Computed values

| formula | symmetry | case | method | result | experiment |
|---|---|---|---|---|---|
| VScO3 | Ibca, #73 | - | hybrid DFT (HSE06) | calculated minimum direct band gap 2.54 eV; density ρ 4.32 g/cm^3; energy relative to competing phases 11 meV per atom | - |
| In2Co3O8 | C2/m, #12 | - | DFT (r2SCAN) | volume 10.4 A^3/atom | - |
| Zn3Sc2Ge | Pmc21, #26 | - | DFT (r2SCAN) | net magnetic moment μ 0.00 μ_B/atom | - |
| Mg26SnSe27 | Fm-3m | - | r²SCANh | calculated fundamental gap including spin–orbit effects 2.45 eV; density ρ 4.28 g/cm^3; energy relative to competing phases 24 meV per atom | - |
| MgCs2Cl4(001) | I4/mmm, #139 | - | DFT (r2SCAN) | surface energy 0.08 J m⁻² | - |
| CuNbO3F | P-1 | - | r²SCAN+rVV10 | density ρ 5.06 g/cm^3; energy relative to competing phases 19 meV per atom; cohesive energy E_c 5.71 eV atom⁻¹ | - |
| Y2LaGe4 | Immm, #71 | - | DFT (r2SCAN) | calculated electronic band gap 0.00 eV | - |
| GaYBa2Te5(010) | Cmc21, #36 | - | r²SCAN+rVV10 | surface energy 0.46 J m⁻² | - |
| Sc2Se3 | Fddd, #70 | - | DD-RSH-CAM with spin-orbit coupling | calculated electronic band gap 1.57 eV | band gap = 2.13 eV |
| Al9Co3Nd2(111) | Cmcm, #63 | no spin | DFT (r2SCAN) | surface energy 1.71 J m⁻² | - |
| NiSeO3 | Pnma, #62 | - | r²SCAN+U | shear modulus μ 65 GPa; Young's modulus 165 GPa | - |
| cubic AlLaO3(211) | Pm-3m, #221 | - | the study of adsorption in HSE06 (starting from r²SCAN's structures) | HSE06-calculated fluorine adsorption energy ΔE_F 0.33 eV | - |
| SnTi3O7 | P21/m, #11 | - | DFT (r2SCAN) | calculated electronic band gap 1.67 eV | - |
| In4CuCa | Cmcm, #63 | - | DFT (r2SCAN) | B_0 55 GPa | - |
| HfS3(001) | P21/m, #11 | - | r²SCAN+rVV10 | CBM depth below vacuum (semi-local functional) 4.77 eV; semilocal IP 6.11 eV | - |
| WNb4Si3(101) | I4/mcm, #140 | - | DFT (r2SCAN) | surface energy 2.39 J m⁻² | - |
| B2AsP | I-42d, #122 | - | r²SCANh | formation energy -0.30 eV atom⁻¹ | - |
| ordered Ge0.5Si0.5S2 | I-4, #82 | copper interstitial defect (Cu_i) | DFT (r2SCAN) | Δμ_tot of the cell upon incorporation of a single Cu atom 0.00 μ_B | - |
| chalcopyrite SnMgP2 | - | - | hybrid DFT (HSE06) | calculated minimum direct band gap 2.10 eV; calculated fundamental gap including spin–orbit effects 2.09 eV | - |
| Sb3Se4 | C2/m, #12 | - | r²SCAN+D4 | sliding barrier ΔE_slide 2.15 meV/Å^2; barrier height for layer gliding (at the higher-barrier gap where there are two) 2.15 meV/Å^2 | - |
| CuKSe | P63/mmc, #194 | - | DFT (r2SCAN) | volume 24.1 A^3/atom | volume = 24.06 Å³/atom (diffraction) |
| La8P4Se3 | C2/m, #12 | - | DFT (r2SCAN) | density ρ 5.48 g/cm^3; energy relative to competing phases 41 meV per atom; cohesive energy E_c 5.41 eV atom⁻¹; DOS at E_F 0.54 per eV per atom | - |
| LiV3O8 | P21/m | - | DD-r²SCANH | minimum direct energy gap less the fundamental gap with the dielectric-dependent hybrid DD-r²SCANH 0.17 eV | - |
| K2SiAs2(100) | Ibam, #72 | - | DFT (r2SCAN) | surface energy 0.29 J m⁻² | - |